Simulation summary

Within HSE12s, MgScNO (No. 123) is found to have a theoretical smallest direct gap of 2.235 eV. Within HSE06, Sc₃In₂N₅ (No. 12) is found to have a theoretical smallest direct gap of 2.651 eV. As₄S₃O (No. 1) was studied in r²SCAN+D3(BJ), where its theoretical smallest direct gap equals 0.801 eV. PbSnS₂ (No. 166) (under biaxial strain of +0.5% in the (0001) plane) was studied in MS1 (remark: doubtful: the gap is so narrow that the bands may be crossed or inverted), where its theoretical smallest direct gap equals 0.110 eV. zinc-blende CdSe was studied in B3PW91, where its theoretical smallest direct gap equals 1.774 eV. Experimentally, it has a band gap of 1.7 eV (zincblende, 300 K). LiCuSc₂Se₄ (No. 121) (strained +3.6% in shear between [100] and [001]) was studied in LDA, where its theoretical smallest direct gap equals 1.536 eV. BaSr3Mg2P4 (Cm) was studied in GW (G0W0 from r²SCAN), where its theoretical smallest direct gap equals 2.217 eV. Within PBE0, CsCl₂ (No. 12) is found to have a theoretical smallest direct gap of 4.871 eV. MgZn₃O₄ (No. 121) (under uniaxial strain of +1% in the [100] direction) was studied in evGW@r²SCAN, where its theoretical smallest direct gap equals 4.137 eV. Experiment gives MgZn3O4 (alloy, P63mc) a band gap of 3.83 eV (film, optical absorption). Al2SnSe (I-42d) was studied in HSE06, where its theoretical smallest direct gap equals 1.615 eV. ZnBi₂F₈ (No. 12) was studied in GW (G0W0 from HSE06), where its theoretical smallest direct gap equals 7.804 eV. Within PBEsol, TlIn3H4Te4 (P1) is found to have a theoretical smallest direct gap of 0.924 eV. LiAg₄H₅ (No. 87) was studied in HSE06 (remark: doubtful), where its theoretical smallest direct gap equals 1.666 eV. SnPb₃F₄Br₄ (No. 8) (under uniaxial strain of -1.6% in the [010] direction) was studied in GW (G0W0 from r²SCAN), where its theoretical smallest direct gap equals 3.736 eV. Within HSE06, KSrSb (No. 129) (lattice parameters set to KCaSb values) is found to have a theoretical smallest direct gap of 2.063 eV and a median energy of the optical transitions of 4.185 eV. RbAg₃Te₂ (No. 164) (under biaxial strain of +1.6% in the (0001) plane) was studied in LDA (remark: doubtful: it relaxed to a cell whose proportions differ from the given one's by over 8%), where its theoretical smallest direct gap equals 1.813 eV. Sn3SSe5 (R3) (+2.4% shear strain between [1-100] and [11-20]) was studied in GW (G0W0 from HSE06), where its theoretical smallest direct gap equals 1.704 eV. Measurements on unstrained Sn3SSe5 (alloy, P-3m1) find an optical gap of 1.41 eV (300 K, piezoreflectance). Within revPBE0, rutile GeO₂ (under uniaxial strain of +0.8% in the [001] direction) is found to have a theoretical smallest direct gap of 4.382 eV. When unstrained GeO2 (rutile, P42/mnm) is measured, the band gap is 4.68 eV. KBiSTe (No. 160) was studied in GW (G0W0 from r²SCAN), where its theoretical smallest direct gap equals 2.294 eV. Rb2HfBr4I2 (C2/m) was studied in HISS, where its theoretical smallest direct gap equals 4.324 eV. γ-N (3 GPa) was studied in DD-RSH-CAM, where its theoretical smallest direct gap equals 13.09 eV. Measurements on N2 (Pa-3) find an optical gap of 8.5 eV (film, 6 K, VUV absorption). BiNbO4 (P2/c) (on the lattice of InNbO4) was studied in HSE12s+SOC, where its theoretical smallest direct gap equals 2.994 eV. When unstrained BiNbO4 (P-1) is measured, the band gap is 3.36 eV (powder, diffuse reflectance). CuAu-ordered GaAlN2 (P-4m2) (at 5 GPa) was studied in HSE06, where its theoretical smallest direct gap equals 4.376 eV. Y2In2AlN5 (R-3m) was studied in r2SCAN, where its theoretical smallest direct gap equals 2.052 eV.